First-principles data

Calculations on CaAgAs (P$\bar{6}$2m) ((0001) biaxial strain, ε = -0.8%) with PET-MAD-S 1.6 (machine-learned potential) yield a volume of 21.1 Å³ per atom. Experimentally, unstrained CaAgAs (P-62m) has a volume of 21.32 Å³/atom (diffraction). With MACE-MPA-0 (machine-learned potential), we obtain for ordered InTe$_{0.5}$Se$_{0.5}$ (P4/mmm) (at 6 GPa) a volume of 22.6 Å³ per atom. Calculations on CoCuAl$_2$ (P4/mmm) with PBEsol yield a volume of 12.1 Å³ per atom. With LDA, we obtain for Pd$_2$Au$_2$In$_3$Sn (Amm2) a volume of 18.9 Å³ per atom. With PET-MAD-S 1.6+D3(BJ) (machine-learned potential), we obtain for ordered GaSe$_{0.5}$S$_{0.5}$ (P6$_3$mc) ((0001) biaxial strain, ε = -0.5%) a volume of 22.7 Å³ per atom. Calculations on Zn4STe3 (Pmm2) with PBEsol+D3 yield a volume of 25.5 Å³ per atom. With PBEsol, we obtain for laffittite (AgHgAsS$_3$) a volume of 21.4 Å³ per atom. Experimentally, it has a volume of 21.86 Å³/atom (diffraction). With BLYP, we obtain for ordered W$_{0.5}$Mo$_{0.5}$N (P$\bar{6}$m2) ((0001) biaxial strain, ε = -1%) a volume of 10.6 Å³ per atom.